According to GGA-PBEsol, Mn3Fe3Pt2Ni2 [P4mm] (at 1.5 GPa) has an a-axis lattice constant of 2.710 Å, a cell parameter along the c axis of 16.52 Å, a crystal density of 11.50 g/cm^3, a mean distance to the closest neighbouring atom of 2.481 Å, a shortest Pt–neighbor distance in the first coordination shell of 2.620 Å and a largest Pt–ligand distance in the first coordination shell of 2.710 Å.
According to HSE, Y3Co2Zn [P4/mmm] has a total magnetic moment per atom of 0.22 μ_B/atom.
At the GGA-PBEsol level, MnFe3Si4 [R3] (-1.6% biaxial strain in the (0001) plane) shows a volume per atom of 10.7 Å³/atom.
According to SOGGA, In2Ge2S7 [Fd-3m] (at 4 GPa) has a volume per atom of 19.1 Å³/atom.
At the HSE level, ZnCdTe2 [P-4m2] shows a computed direct band gap of 1.761 eV.
According to r²SCAN, W2CoPd4Cu [P4/mmm] has an electronic density of states near the Fermi level (within about 0.2 eV) of 1.009 states/eV per atom, a spin polarization ratio near the Fermi energy of 47.70 % and a largest local magnetic moment (spin contribution) of 1.748 μB.
At the MACE-MPA-0+D3(BJ) (machine-learned potential) level, BiF3 [Cmcm] shows a volume per atom of 13.7 Å³/atom. Measurements on BiF3 (Fm-3m) find a volume of 12.10 Å³/atom (295 K, diffraction).
According to AM05, AlPTe2Se2 [P1] has a ΔEf of -0.19 eV/atom.
At the SCAN+rVV10 level, CaMgPd2Si2 [P-3m1] shows an electronic density of states near the Fermi level (within about 0.2 eV) of 0.378 states/eV per atom.
At the PET-OMat-S (machine-learned potential) level, Sr4Se3 [R-3m] shows a ΔEf of -1.72 eV/atom.
According to GW (G0W0@r2SCAN), Cs4NiPtSe4 [Cm] has a computed band gap of 1.73 eV.
According to GGA-PBEsol, Mn2CoGe [F-43m] (at 16 GPa) has a volume per atom of 10.7 Å³/atom.